{"compound": "SrBeTiPb2", "space_group": "P4/nmm", "system": "+0.75% equibiaxial strain in (001)", "method": "DFT (PBE)", "density [g cm⁻³]": 7.368, "nearest-neighbor distance averaged over all atoms [Å]": 2.864}
{"compound": "SrZn2As2", "space_group": "P-3m1", "method": "DFT (PBEsol)", "density [g cm⁻³]": 5.619, "nearest-neighbor distance averaged over all atoms [Å]": 2.636, "cell length a [Å]": 4.182, "cell parameter along the c axis [Å]": 7.183, "mean distance d_avg of the 4 nearest atoms from the As site [Å]": 2.535, "observed": "a = 4.223, c = 7.268 Å (powder X-ray diffraction)"}
{"compound": "TaWC2", "space_group": "P4/mmm", "method": "DFT (PBE)", "density [g cm⁻³]": 14.89, "nearest-neighbor distance averaged over all atoms [Å]": 2.208, "cell length a [Å]": 3.133, "cell parameter along the c axis [Å]": 4.416, "mean distance d_avg of the 6 nearest atoms from the W site [Å]": 2.213}
{"compound": "rocksalt rubidium bromide", "space_group": "Fm-3m", "system": "-3% [001] uniaxial strain", "method": "DFT (PBEsol)", "density [g cm⁻³]": 3.479, "nearest-neighbor distance averaged over all atoms [Å]": 3.329, "distance from rubidium to the closest atom in its first coordination shell [Å]": 3.329, "longest Rb bond length in the first coordination shell [Å]": 3.443, "mean transverse strain ε_trans [%]": 0.346, "observed": "unstrained RbBr (Fm-3m): density = 3.36 g/cm³"}
{"compound": "LaYbAl2O6", "space_group": "P-3m1", "method": "DFT (PBEsol)", "density [g cm⁻³]": 6.268, "nearest-neighbor distance averaged over all atoms [Å]": 1.938, "cell length a [Å]": 3.531, "cell parameter along the c axis [Å]": 11.33, "mean distance d_avg of the 6 nearest atoms from the La site [Å]": 2.346}
{"compound": "AuBiF4", "space_group": "Cmmm", "method": "DFT (PBEsol)", "density [g cm⁻³]": 6.886, "nearest-neighbor distance averaged over all atoms [Å]": 2.281, "cell length a [Å]": 7.341, "lattice parameter b [Å]": 8.524, "cell parameter along the c axis [Å]": 3.714, "mean distance d_avg of the 6 nearest atoms from the Au site [Å]": 2.525}
{"compound": "WHfTe4", "space_group": "P-6m2", "method": "rev-vdW-DF2", "density [g cm⁻³]": 8.771, "nearest-neighbor distance averaged over all atoms [Å]": 2.814, "cell length a [Å]": 3.685, "cell parameter along the c axis [Å]": 14.05, "mean distance d_avg of the 6 nearest atoms from the Hf site [Å]": 2.864}
{"compound": "LiPtAuGa", "space_group": "F-43m", "method": "DFT (PBEsol)", "density [g cm⁻³]": 12.93, "nearest-neighbor distance averaged over all atoms [Å]": 2.694, "cell length a [Å]": 6.221, "mean distance d_avg of the 8 nearest atoms from the Au site [Å]": 2.694}
{"compound": "NbCu", "space_group": "R-3m", "method": "DFT (PBEsol)", "density [g cm⁻³]": 8.741, "nearest-neighbor distance averaged over all atoms [Å]": 2.719, "cell length a [Å]": 2.719, "cell parameter along the c axis [Å]": 13.92, "mean distance d_avg of the 12 nearest atoms from the Nb site [Å]": 2.761}
{"compound": "MgCoTe2", "space_group": "P-4m2", "method": "DFT (PBEsol)", "remark": "not the ground state", "density [g cm⁻³]": 5.127, "nearest-neighbor distance averaged over all atoms [Å]": 2.543, "cell length a [Å]": 4.333, "cell parameter along the c axis [Å]": 5.839, "mean distance d_avg of the 4 nearest atoms from the Co site [Å]": 2.463}
{"compound": "CSi3", "space_group": "P-4m2", "method": "DFT (PBEsol)", "density [g cm⁻³]": 2.742, "nearest-neighbor distance averaged over all atoms [Å]": 2.052, "cell length a [Å]": 3.413, "cell parameter along the c axis [Å]": 5.007, "mean distance d_avg of the 4 nearest atoms from the C site [Å]": 1.978}
{"compound": "ScAu2", "space_group": "I4/mmm", "method": "DFT (PBEsol)", "density [g cm⁻³]": 13.66, "nearest-neighbor distance averaged over all atoms [Å]": 2.848, "cell length a [Å]": 3.505, "cell parameter along the c axis [Å]": 8.687, "mean distance d_avg of the 10 nearest atoms from the Sc site [Å]": 2.870, "observed": "a = 3.508, c = 8.725 Å (MoSi2 type)"}
{"compound": "MgHg3Zn2O6", "space_group": "P3m1", "method": "rVV10", "density [g cm⁻³]": 7.870, "nearest-neighbor distance averaged over all atoms [Å]": 2.062, "cell length a [Å]": 3.402, "cell parameter along the c axis [Å]": 17.95, "mean distance d_avg of the 3 nearest atoms from the Hg site [Å]": 2.276}
{"compound": "NiAs-type RhBi", "space_group": "P6_3/mmc", "method": "DFT (PBE)", "density [g cm⁻³]": 11.98, "nearest-neighbor distance averaged over all atoms [Å]": 2.804, "cell length a [Å]": 4.177, "cell parameter along the c axis [Å]": 5.721, "mean distance d_avg of the 8 nearest atoms from the Rh site [Å]": 2.818, "observed": "density = 12.5 g/cm³ (powder, 293 K, annealed at 250 C, immersion in CCl4), a = 4.08 Å (NiAs type)"}
{"compound": "ZrWO5", "space_group": "I4mm", "method": "DFT (PBEsol)", "density [g cm⁻³]": 4.356, "nearest-neighbor distance averaged over all atoms [Å]": 1.865, "cell length a [Å]": 5.283, "cell parameter along the c axis [Å]": 9.697, "mean distance d_avg of the 5 nearest atoms from the Zr site [Å]": 2.016}
{"compound": "double perovskite Cs2AgInF6", "system": "+3% [001] uniaxial strain", "method": "DFT (r2SCAN)", "density [g cm⁻³]": 5.325, "nearest-neighbor distance averaged over all atoms [Å]": 2.341, "distance from silver to the closest atom in its first coordination shell [Å]": 2.397, "longest Ag bond length in the first coordination shell [Å]": 2.566, "mean transverse strain ε_trans [%]": -0.897}